DFT results

KRhSe$_{2}$ (#166); DFT (PBEsol); single-crystal elastic constant C33: 67.37 GPa; single-crystal elastic constant C44: 28.69 GPa; polycrystalline Poisson's ratio ν (Hill average): 0.276; isotropic aggregate V$_{P}$: 4.205 km s⁻¹; transverse acoustic velocity v$_{T}$ in polycrystalline form: 2.341 km s⁻¹; elastic Debye temperature θ$_{D}$: 275.7 K
ScInSe$_{3}$ (#160); r²SCAN+D3(BJ); single-crystal elastic constant C33: 49.58 GPa; single-crystal elastic constant C44: 13.07 GPa; polycrystalline Poisson's ratio ν (Hill average): 0.271
RbRhS$_{2}$ (#160), in the CsRhS$_{2}$ lattice; DFT (r2SCAN); single-crystal elastic constant C33: 82.82 GPa; single-crystal elastic constant C44: 22.06 GPa; polycrystalline Poisson's ratio ν (Hill average): 0.248; isotropic aggregate V$_{P}$: 4.483 km s⁻¹; transverse acoustic velocity v$_{T}$ in polycrystalline form: 2.595 km s⁻¹; elastic Debye temperature θ$_{D}$: 303.6 K
BaRhPb$_{3}$ (#107); hybrid DFT (HSE06); single-crystal elastic constant C33: 87.08 GPa; single-crystal elastic constant C44: 18.33 GPa; polycrystalline Poisson's ratio ν (Hill average): 0.316; isotropic aggregate V$_{P}$: 2.987 km s⁻¹; transverse acoustic velocity v$_{T}$ in polycrystalline form: 1.550 km s⁻¹; elastic Debye temperature θ$_{D}$: 168.2 K
Hf$_{3}$TaBi$_{2}$As$_{2}$ (#156); DFT (r2SCAN); single-crystal elastic constant C33: 183.9 GPa; single-crystal elastic constant C44: 100.8 GPa; polycrystalline Poisson's ratio ν (Hill average): 0.290; isotropic aggregate V$_{P}$: 4.001 km s⁻¹; transverse acoustic velocity v$_{T}$ in polycrystalline form: 2.177 km s⁻¹; elastic Debye temperature θ$_{D}$: 258.4 K
Ba2BiBr (R-3m); HSEsol; single-crystal elastic constant C33: 22.73 GPa; single-crystal elastic constant C44: 15.61 GPa; polycrystalline Poisson's ratio ν (Hill average): 0.257; isotropic aggregate V$_{P}$: 2.620 km s⁻¹; transverse acoustic velocity v$_{T}$ in polycrystalline form: 1.498 km s⁻¹; elastic Debye temperature θ$_{D}$: 142.9 K
VNi3 (P63/mmc); DFT (LDA); single-crystal elastic constant C33: 469.3 GPa; single-crystal elastic constant C44: 79.32 GPa; polycrystalline Poisson's ratio ν (Hill average): 0.313; isotropic aggregate V$_{P}$: 6.771 km s⁻¹; transverse acoustic velocity v$_{T}$ in polycrystalline form: 3.530 km s⁻¹; elastic Debye temperature θ$_{D}$: 538.0 K
VPt$_{2}$Al$_{4}$ (#166); DFT (PBEsol) (remark: not the ground state); single-crystal elastic constant C33: 283.0 GPa; single-crystal elastic constant C44: 69.74 GPa; highest phonon frequency at q = 0 for the cell used in the calculation: 365.9 cm^-1; maximum spin magnetic moment on a single atom: 1.988 Bohr magnetons; polycrystalline Poisson's ratio ν (Hill average): 0.283; isotropic aggregate V$_{P}$: 5.584 km s⁻¹
Co$_{2}$CuAl$_{4}$ (#166); DFT (r2SCAN); single-crystal elastic constant C33: 270.9 GPa; single-crystal elastic constant C44: 83.28 GPa; polycrystalline Poisson's ratio ν (Hill average): 0.244; isotropic aggregate V$_{P}$: 7.177 km s⁻¹; transverse acoustic velocity v$_{T}$ in polycrystalline form: 4.179 km s⁻¹; elastic Debye temperature θ$_{D}$: 587.9 K
PbS2 (P63mc); r²SCAN+rVV10; single-crystal elastic constant C33: 29.21 GPa; single-crystal elastic constant C44: 9.79 GPa; polycrystalline Poisson's ratio ν (Hill average): 0.283
Ag$_{3}$O$_{2}$ (#166); DFT (PBEsol); single-crystal elastic constant C33: 69.16 GPa; single-crystal elastic constant C44: 7.17 GPa; polycrystalline Poisson's ratio ν (Hill average): 0.425; isotropic aggregate V$_{P}$: 2.719 km s⁻¹; transverse acoustic velocity v$_{T}$ in polycrystalline form: 0.981 km s⁻¹; elastic Debye temperature θ$_{D}$: 131.9 K
Al$_{5}$PSb$_{4}$ (#82), at 3 GPa; DFT (PBEsol); single-crystal elastic constant C33: 99.91 GPa; single-crystal elastic constant C44: 40.93 GPa; polycrystalline Poisson's ratio ν (Hill average): 0.310; isotropic aggregate V$_{P}$: 5.223 km s⁻¹; transverse acoustic velocity v$_{T}$ in polycrystalline form: 2.742 km s⁻¹; elastic Debye temperature θ$_{D}$: 308.0 K
Nb$_{2}$AlC MAX phase; hybrid DFT (HSE06); single-crystal elastic constant C33: 317.9 GPa; single-crystal elastic constant C44: 151.9 GPa; polycrystalline Poisson's ratio ν (Hill average): 0.225; isotropic aggregate V$_{P}$: 7.348 km s⁻¹; transverse acoustic velocity v$_{T}$ in polycrystalline form: 4.379 km s⁻¹; elastic Debye temperature θ$_{D}$: 593.1 K; vs measured: Poisson's ratio 0.21, longitudinal speed of sound 7165 m/s (211 MAX phase), transverse speed of sound 4306 m/s (211 MAX phase), Debye temperature 577 K (polycrystal, from elastic constants, ultrasonic speeds of sound)
MgSnBr$_{6}$ (#148); DFT (PBEsol); single-crystal elastic constant C33: 53.62 GPa; single-crystal elastic constant C44: 18.60 GPa; isotropic aggregate V$_{P}$: 3.087 km s⁻¹; transverse acoustic velocity v$_{T}$ in polycrystalline form: 1.795 km s⁻¹; elastic Debye temperature θ$_{D}$: 195.2 K
ZrB2C (R-3m); DFT (r2SCAN); single-crystal elastic constant C33: 357.2 GPa; single-crystal elastic constant C44: 58.84 GPa; polycrystalline Poisson's ratio ν (Hill average): 0.261; isotropic aggregate V$_{P}$: 8.463 km s⁻¹; transverse acoustic velocity v$_{T}$ in polycrystalline form: 4.814 km s⁻¹; elastic Debye temperature θ$_{D}$: 738.0 K
COTe (#160); HSE06+D3(BJ); single-crystal elastic constant C33: 33.88 GPa; single-crystal elastic constant C44: 3.34 GPa; polycrystalline Poisson's ratio ν (Hill average): 0.234
Sc2Cu2GeSiSb2 (P-4m2); hybrid DFT (HSE06); single-crystal elastic constant C33: 97.17 GPa; single-crystal elastic constant C44: 52.49 GPa; polycrystalline Poisson's ratio ν (Hill average): 0.286; isotropic aggregate V$_{P}$: 4.720 km s⁻¹; transverse acoustic velocity v$_{T}$ in polycrystalline form: 2.583 km s⁻¹; elastic Debye temperature θ$_{D}$: 324.9 K
TiVInC (#186); DFT (r2SCAN); single-crystal elastic constant C33: 265.4 GPa; single-crystal elastic constant C44: 102.0 GPa; polycrystalline Poisson's ratio ν (Hill average): 0.220; isotropic aggregate V$_{P}$: 6.310 km s⁻¹; transverse acoustic velocity v$_{T}$ in polycrystalline form: 3.779 km s⁻¹; elastic Debye temperature θ$_{D}$: 515.1 K
LaCrH6 (R-3m); DFT (r2SCAN) (remark: not the ground state); single-crystal elastic constant C33: 72.45 GPa; single-crystal elastic constant C44: 29.27 GPa; maximum spin magnetic moment on a single atom: 2.153 Bohr magnetons; polycrystalline Poisson's ratio ν (Hill average): 0.250; isotropic aggregate V$_{P}$: 5.032 km s⁻¹; transverse acoustic velocity v$_{T}$ in polycrystalline form: 2.906 km s⁻¹
Ni$_{2}$Cu$_{7}$ (#162); DFT (PBEsol); single-crystal elastic constant C33: 325.0 GPa; single-crystal elastic constant C44: 58.60 GPa; polycrystalline Poisson's ratio ν (Hill average): 0.331; isotropic aggregate V$_{P}$: 5.432 km s⁻¹; transverse acoustic velocity v$_{T}$ in polycrystalline form: 2.732 km s⁻¹; elastic Debye temperature θ$_{D}$: 409.6 K
K2NiF4-type Ba$_{2}$ZrO$_{4}$; DFT (PBEsol); single-crystal elastic constant C33: 204.2 GPa; single-crystal elastic constant C44: 44.84 GPa; polycrystalline Poisson's ratio ν (Hill average): 0.286; isotropic aggregate V$_{P}$: 5.684 km s⁻¹; transverse acoustic velocity v$_{T}$ in polycrystalline form: 3.113 km s⁻¹; elastic Debye temperature θ$_{D}$: 404.5 K
Nb$_{5}$W$_{2}$ (#166), in the V$_{5}$W$_{2}$ lattice; DFT (PBEsol); single-crystal elastic constant C33: 651.3 GPa; single-crystal elastic constant C44: 150.7 GPa; polycrystalline Poisson's ratio ν (Hill average): 0.368; isotropic aggregate V$_{P}$: 6.657 km s⁻¹; transverse acoustic velocity v$_{T}$ in polycrystalline form: 3.043 km s⁻¹; elastic Debye temperature θ$_{D}$: 426.8 K
RuSn$_{2}$ (#140); DFT (PBEsol); single-crystal elastic constant C33: 223.5 GPa; single-crystal elastic constant C44: 65.64 GPa; polycrystalline Poisson's ratio ν (Hill average): 0.283; isotropic aggregate V$_{P}$: 4.850 km s⁻¹; transverse acoustic velocity v$_{T}$ in polycrystalline form: 2.668 km s⁻¹; elastic Debye temperature θ$_{D}$: 330.5 K
Ta$_{3}$MoW$_{2}$C$_{3}$ (#156); DFT (PBEsol); single-crystal elastic constant C33: 535.2 GPa; single-crystal elastic constant C44: 155.0 GPa; polycrystalline Poisson's ratio ν (Hill average): 0.266; isotropic aggregate V$_{P}$: 5.868 km s⁻¹; transverse acoustic velocity v$_{T}$ in polycrystalline form: 3.311 km s⁻¹; elastic Debye temperature θ$_{D}$: 467.3 K